compound & symmetry & system & theory & remark & result & lab value \\
\hline
Cl & #64 & at 4 gigapascals & HSE06+D3 & - & maximum distance from Cl to its first-shell neighbors 1.969 angstrom; relative volume change -28.03 % & - \\
Cd4Hg2Se2TeS3 & #5 & - & AK13 & - & calculated electronic band gap 1.41 eV & - \\
BeZnCd2S4 & #111 & - & DFT (PBEsol) & - & average electronic part of the relative permittivity 6.094; n_avg (long-wavelength limit, mean over directions) 2.469; ne − no 0.039 & - \\
RhNiCuAl3 & #38 & - & SG4 & - & atomic volume 13.0 Å³ per atom & - \\
Mo3Cu & Pm-3n & - & HSE06 hybrid DFT & - & atomic volume 14.5 Å³ per atom & - \\
AgIn2AsS2 & I-4m2 & - & SOGGA11 & - & θD from the mean sound velocity 212.4 K & - \\
NbCuB & P-62m & - & r2SCAN meta-GGA & - & atomic volume 11.4 Å³ per atom & - \\
MgB2SeS3 & #8 & - & HSE06 hybrid DFT & without LO-TO splitting & maximum zone-center phonon frequency (no LO-TO splitting) 805 1/cm & - \\
NiPt & #166 & using the RuPt cell parameters & r2SCAN meta-GGA & doubtful: the result may have an error that comes from the set-up or the analysis & wavenumber of the lowest-lying optical phonon at the Brillouin zone centre (negative if imaginary) -178.3 1/cm & - \\
w-BN & - & strained +1.12% in shear between [1-100] and [11-20] & non-SCC DFTB (tight binding) & without LO-TO splitting & maximum zone-center phonon frequency (no LO-TO splitting) 963 1/cm & unstrained BN (hexagonal, AA' stacking, P63/mmc): highest zone-centre phonon 1366 cm⁻¹ (Raman spectroscopy) \\
Ga3NP2 & #44 & - & DFT (PBEsol) & - & ΔHf -0.35 eV per atom & - \\
Sr2ZnO2Cl2 & #12 & - & AM05 & - & ΔHf -2.47 eV per atom & - \\
cubic CsVF3 & - & - & r2SCAN+D3(BJ) & - & electron band mass 1.52 m₀ & - \\
ZrNi2Si2 & #139 & - & HSE06 hybrid DFT & - & wavenumber of the lowest-lying optical phonon at the Brillouin zone centre (negative if imaginary) 173.6 1/cm & - \\
In2Ga2As3Sb & Cmm2 & - & SG4 & - & atomic volume 26.7 Å³ per atom & - \\
Rh4Co & #87 & - & r2SCAN+rVV10 & - & net magnetization 0.70 μ_B/atom & - \\